With r2SCAN, we obtain for Pd6Sn2As in P-62m, hexagonal a V/N of 16.5 A^3/atom.
Calculations on La2Ru3Ge5 in Ibam, orthorhombic with r2SCAN yield a V/N of 18.7 A^3/atom.
Calculations on PbSnWO6 in P-31c, trigonal with r2SCAN yield a V/N of 14.6 A^3/atom.
With r2SCAN, we obtain for Zr3Ni2Si4 in C2/m, monoclinic a V/N of 15.3 A^3/atom.
Calculations on MoSeI in F-43m with r2SCAN yield a V/N of 24.9 A^3/atom.
With r2SCAN, we obtain for MnRh12Ir3 in P4/mmm, tetragonal a V/N of 13.8 A^3/atom.
With r2SCAN+rVV10, we obtain for antimonyl bromide in C2/m, monoclinic a V/N of 23.6 A^3/atom.
Calculations on C4H10Cl2N2NiO2 in P21/c, monoclinic with r2SCAN+rVV10 yield a V/N of 11.0 A^3/atom. Measurements on it find a volume of 11.57 Å³/atom (150 K, diffraction).
Calculations on Sr3Co2AmO8 in P1, triclinic with r2SCAN+U yield a V/N of 13.0 A^3/atom.
With r2SCAN, we obtain for Y2V2Ge2C in I4/mmm a V/N of 17.6 A^3/atom.
Calculations on Rb3K(SeO3)2 in P-3m1, trigonal with r2SCAN yield a V/N of 20.8 A^3/atom.
Calculations on FeRhPdPt in I-4m2 with r2SCAN yield a V/N of 14.3 A^3/atom.